zinc-blende gallium nitride (No. 216), S_N defect, site fraction 1/16 by DFT (PBEsol) (remark: doubtful) -> substitution energy E_sub 2.03 eV
AlBi2In (No. 38), (010) slab, film 12.1 angstroms in thickness by DFT (PBEsol) -> workfunction 4.21 eV
InBi, (100) film, about 12 Å thick by DFT (PBE) (remark: doubtful) -> electronic density of states near the Fermi level (within about 0.2 eV) 0.535 states/eV per atom
TaSnSe4 (P2/m), sheet, 1 layer by r²SCAN+rVV10 -> workfunction 5.39 eV
MnP-type rhodium germanide by DFT-LDA -> electronic density of states near the Fermi level (within about 0.2 eV) 0.486 states/eV per atom
GeSi4C5 (I-4), In substituting for Ge, 1 in 4 by PBE+D3(BJ) -> calculated width of the largest electronic gap close to EF 1.671 eV, calculated electronic gap between occupied and empty levels 0.000 eV
Al4PAs2Sb (P3m1) by DFT (PBE) -> lattice constant a 4.090 angstrom, unit-cell edge length c 13.47 angstrom
PtS4Sn (No. 10), nanosheet, layer count 1 by DFT (PBE) -> ionization energy 6.12 eV
Hf2O12Si3Ti (No. 3) by DFT (PBEsol) -> effective mass of electrons 2.44 m_e
Cd2Hg2S3Se (Pmm2) by PET-MAD-S 1.6 (machine-learned potential) -> modulus of rigidity (Hill average) 13.40 GPa, Hill-averaged Young's modulus 37.12 GPa, Poisson's ratio (Hill) 0.385, polycrystalline longitudinal sound velocity 3.391 km s⁻¹, polycrystalline shear wave velocity 1.464 km s⁻¹, Debye temperature from elastic constants 165.0 K
CdTe2Zn (No. 156), (11-20) slab, film 9.0 angstroms in thickness by GLLB-SC -> calculated bandgap energy 2.85 eV
CGe3 (No. 156) by PET-OMat-S (machine-learned potential) -> modulus of rigidity (Hill average) 43.07 GPa, Hill-averaged Young's modulus 109.9 GPa, second-order elastic constant C11 124.0 GPa, second-order elastic constant C12 50.30 GPa, second-order elastic constant C13 54.80 GPa, second-order elastic constant C33 178.3 GPa
ZnS (I-4m2), neutral S vacancy, under -1% of biaxial strain in the (001) plane, 32-atom cell by DFT (PBEsol) -> mean outward relaxation of the nearest neighbours around the defect -0.349 angstrom, greatest distance moved by any host atom 0.350 angstrom
zinc-blende GeSi by MACE-MPA-0 (machine-learned potential) -> mean atomic volume 21.7 Å^3/atom
HfSSe (P3m1), sheet, 5 layers by HSE06@PBE -> calculated bandgap energy 1.38 eV
Ca6Ag6SbAsP4 (P-6) by hybrid DFT (HSE06) (remark: doubtful: it includes the strain energy of another functional's geometry) -> mixing enthalpy with respect to P-62m Ca3Ag3AsP2 and P-62m Ca3Ag3SbP2 4.998 meV/atom
beta-NaFeO2-type magnesium silicon nitride, v_Mg× defect, 32-atom supercell, referenced to the pure elements by DFT (PBEsol) (remark: doubtful: it includes the strain energy of another functional's geometry) -> formation energy E_f 6.36 eV
BeP2Si (No. 160) by DFT (PBEsol) -> calculated electronic gap between occupied and empty levels 0.107 eV
Ge (germanium) (No. 141) by DFT (PBE) -> mean atomic volume 23.9 Å^3/atom [experimental value: Ge (Fd-3m): volume 22.64 Å³/atom (298 K, diffraction)]
NNbO (No. 109), (110) slab, film 5.6 angstroms in thickness by DFT (PBE) -> EA 4.49 eV
CCrN2Nb2 (No. 44), (010) slab, film 8.6 angstroms in thickness by DFT (PBEsol) -> electronic density of states near the Fermi level (within about 0.2 eV) 0.415 states/eV per atom, spin polarization near the Fermi level -11.24 %, largest on-site spin moment 1.568 Bohr magnetons
zinc-blende AlAs (F-43m), (110) surface, 10.0 Å film by HSEsol -> calculated direct gap Eg,dir 1.920 eV [experimental value: bulk AlAs (F-43m): smallest direct gap 3.01 eV (300 K)]
BN (P-6m2) by rev-vdW-DF2 -> lattice constant a 2.511 angstrom, unit-cell edge length c 6.479 angstrom [experimental value: a = 2.504, c = 6.674 Å (α-BN, graphite type)]
MgTiO3 (magnesium titanate), (0001) slab, about 9 Å thick, with tin in place of the outermost titanium by rev-vdW-DF2 -> ionization energy 5.95 eV